Within PBE+D3(BJ), a freestanding sheet of molybdenum disulfide (MoS2) (bilayer, 180° twist, S on top of S) is found to have a calculated Eg of 1.54 eV. ordered Ba0.5Sr0.5O2 (space group Pmmn, orthorhombic) (2:2 superlattice) was studied in DFT-PBE, where its calculated Eg equals 2.53 eV. Zn4TeSeS2 (space group Pm, monoclinic) (2:2 superlattice) was studied in HSE06@PBE, where its calculated Eg equals 1.86 eV. Within TPSS, epsilon-TiH2 (space group I4/mmm) is found to have a calculated Eg of 0.00 eV. When TiH2 (phase not stated) is measured, the band gap is 0 eV (a metal, no gap). Ga4SbPAs2 (space group Pm, monoclinic) (1:1 superlattice) was studied in DFT-PBEsol, where its calculated Eg equals 0.00 eV. Within DFT-PBE, LaScNb2O8 (space group Cm) is found to have a calculated Eg of 2.89 eV. CsSnIBr2 perovskite (space group P4/mmm, tetragonal) was studied in DFT-r2SCAN, where its calculated Eg equals 0.47 eV. In experiments on CsSnIBr2 (alloy, Pm-3m), the band gap is 1.65 eV (optical absorption onset). Within revPBE+D3(BJ), a freestanding sheet of Zn2PBr (bilayer, 0° twist, Br atop Zn) is found to have a calculated Eg of 0.19 eV. rutile tin dioxide (space group P4_2/mnm, tetragonal) was studied in RPBE, where its calculated Eg equals 0.50 eV. In the lab, it shows a band gap of 3.5 eV (n-type electrode). Within DFT-HSE06, CuPt-ordered Ga0.5Al0.5As (space group R3m, rhombohedral) is found to have a calculated Eg of 1.49 eV. Y2AlN3 (space group P-3m1) was studied in HSE06@PBE, where its calculated Eg equals 1.60 eV. Within SCAN, InGaPSb (space group Pmm2) (remark: doubtful: so small a gap may close between the k-points) is found to have a calculated Eg of 0.05 eV. Within rSCAN, Ag5CuSn2 (space group Pmm2, orthorhombic) is found to have a calculated Eg of 0.00 eV. A freestanding sheet of tungsten disulfide (WS2) (180°-twisted bilayer, S-on-W stacking) was studied in revPBE, where its calculated Eg equals 1.39 eV. Cu3TeSe (space group Pmm2, orthorhombic) (3:3 superlattice) was studied in DFT-PBE, where its calculated Eg equals 0.00 eV. Na2Mg2SbAs (space group Pmma) (1 + 1 superlattice) was studied in DFT-PBEsol, where its calculated Eg equals 1.00 eV. Within DFT-PBE, ZrSnO4 (space group P2_1/c, monoclinic) is found to have a calculated Eg of 2.69 eV. Within DFT (LDA), indium (In) (space group I4/mmm, tetragonal) is found to have a calculated Eg of 0.00 eV. When it is measured, the band gap is 0 eV (a metal, no gap). Ba2ZrTiO6 (space group Pmm2, orthorhombic) was studied in DFT-PBEsol, where its calculated Eg equals 2.41 eV. In the lab, Ba2ZrTiO6 (alloy, Pm-3m) shows a band gap of 3.3 eV (diffuse reflectance). Within DFT (LDA), a freestanding sheet of SnSeTe (180°-twisted bilayer, Te-on-Sn stacking) is found to have a calculated Eg of 0.00 eV. Mn2CoNiSi2 (space group P-3m1, trigonal) (2:2 superlattice) was studied in DFT (LDA), where its calculated Eg equals 0.00 eV. Within HSE06@PBE, a freestanding sheet of WSSe (bilayer, 0° twist, S atop W) is found to have a calculated Eg of 1.57 eV. Within DFT-PBEsol, MgZnSi2S6 (space group P1) (2 + 2 superlattice) is found to have a calculated Eg of 2.54 eV. Within HSE06@PBE, Cd2Zn2S3Te (space group Pmm2, orthorhombic) is found to have a calculated Eg of 1.13 eV. A freestanding sheet of Cd2AsI (bilayer, 0° twist, I atop As) was studied in PBE+D3(BJ) (remark: doubtful: the gap is so narrow that the bands may be crossed or inverted), where its calculated Eg equals 0.07 eV. A freestanding sheet of MoSTe was studied in PBE+D3(BJ), where its calculated Eg equals 1.18 eV. CsCl-type cesium iodide (space group Pm-3m, cubic) was studied in B3LYP, where its calculated Eg equals 5.45 eV. In experiments on it, the band gap is 6.2 eV. yttrium scandate (YScO3) (space group P6_3/mmc, hexagonal) was studied in DFT-HSE06, where its calculated Eg equals 4.91 eV. In experiments on YScO3 (amorphous), the band gap is 6.0 eV (film). Within PBE+D3(BJ), HfSn3S8 (space group Cm, monoclinic) is found to have a calculated Eg of 0.21 eV. Within DFT (LDA), a freestanding sheet of tin disulfide (SnS2) (bilayer, 180° twist, S on top of S) is found to have a calculated Eg of 1.37 eV. Within DFT-HSE06, Mg4SSeTe2 (space group P4mm, tetragonal) is found to have a calculated Eg of 1.70 eV. NaCuIn2I8 (space group P3m1) (1 + 1 superlattice) was studied in HSEsol, where its calculated Eg equals 0.00 eV.